- tetragonal tantalum metal [P4_2/mnm, No. 136]: r2SCAN shear modulus 66 GPa, elastic modulus 178 GPa [observed: Ta (Im-3m): shear modulus = 69 GPa (annealed); Ta (P42/mnm): Young's modulus = 188 GPa (film, nanoindentation)]
- zinc germanium arsenide [Pmc2_1, No. 26]: r2SCAN+rVV10 density 5.37 g/cm^3, energy above the convex hull of competing phases 26 meV per atom, cohesion energy 3.16 eV per atom [observed: ZnGeAs2 (chalcopyrite, I-42d): density = 5.32 g/cm³]
- RbHg3Cd3GeAs3S12 [R3, No. 146], (11-20) facet: r2SCAN+rVV10 (remark: may be polar) surface formation energy 0.6 J m⁻²
- BeCo2O4 [Fd-3m]: r2SCAN atomic volume 8 Å³ per atom
- zinc sulphide [P4_2/mnm, No. 136], temperature: 300: HSE06 κ_L along c at 300 K (HSE06, phonon BTE) 22.06 W m-1 K-1, κ_L enhancement of the isotopically pure crystal over natural abundance at 300 K in HSE06 4.9 % [observed: ZnS (phase not stated): thermal conductivity = 27 W/(m K) (grade ZnS(m))]
- Cr2PN3 [Cmc2_1, No. 36]: r2SCAN largest atom-resolved magnetic moment 2.85 μ_B, saturation magnetization 0.00 T, energy of the lowest non-ferromagnetic order relative to the ferromagnetic state -389 meV per magnetic atom
- NaZnBiSb [I4/mmm, No. 139]: r2SCAN B_0 27 GPa
- AlTi4Si2N8 [P6_3mc, No. 186]: r2SCAN hyperbolic window width ΔE 0.55 eV, C* value in CIELAB colour space 26, L* colour parameter 38, a* (+ red, − green) 21, b* -17, minimum ħω_p over polarizations 0.04 eV